Simulation summary

| crystal | symmetry | system | functional | remark | result | experiment |
|---|---|---|---|---|---|---|
| Cs2LiYF6 | Fm-3m | - | rev-vdW-DF2 | - | mean electron effective mass 0.44 electron masses | - |
| InScO3 | R32 | - | PBE | doubtful | hole mass (harmonic mean over directions) 1.461 m_e | - |
| chalcopyrite CdSnAs2 | - | - | PBEsol | - | volume 28 Å³ per atom | - |
| wurtzite InN | - | - | PBEsol | - | volume 16 Å³ per atom | volume 15.39 Å³/atom (diffraction) |
| ordered GaP0.4As0.6 | Imm2 | ε_[010] = -1%, uniaxial | PET-OMAD-S (machine-learned potential) | - | energy relative to the unstrained cell 0.735 meV/atom; uniaxial stress, positive in tension -1.092 GPa | - |
| LiHS | Ama2 | - | PW91 | - | mean electronic relative permittivity 3.187; long-wavelength refractive index (mean over directions) 1.785 | - |
| CdMgC2S6 | R-3 | - | PET-OMat-S (machine-learned potential) | - | lowest optical phonon at the zone centre (negative if imaginary) -57.41 cm⁻¹ | - |
| La2ScGaO6 | P4/mmm | - | PBEsol | - | formation energy -3.1 eV per atom | - |
| wurtzite AlN | - | under +3.38% shear between [1-100] and [0001] | WC | - | calculated smallest direct gap 4.133 eV | unstrained AlN (wurtzite, P63mc): band gap 6.2 eV (298 K) |
| Ga3AlN4 | Cm | - | LDA | - | calculated band gap 2.5 eV | Ga3AlN4 (alloy, P63mc): band gap 3.95 eV (film, 106 nm, 300 K, spectroscopic ellipsometry) |
| Sr2ZrTiO6 | Pmm2 | - | PBEsol+U | - | energy relative to the P4/mmm structure 0.00 meV/atom | - |
| 4H-SiC | P63mc | (0001) plane strained biaxially by -2.4% | PBE | - | mean electron effective mass 0.35 electron masses | unstrained SiC (4H, P63mc): electron mass 0.36 m_e (conductivity) |
| Hf2WSiO8 | Pm | - | PW91 | doubtful: it includes the strain energy of another functional's geometry | formation energy -2.8 eV per atom | - |
| CuGaSn2O6 | R3 | - | PBE | - | volume 12 Å³ per atom | - |
| Mo5CrN6 | C2/m | - | SevenNet-0 (machine-learned potential) | - | bulk modulus 328 GPa | - |
| BaCaW2O8 | I-4 | under 5 GPa | r2SCAN | - | change in volume -5.963 % | - |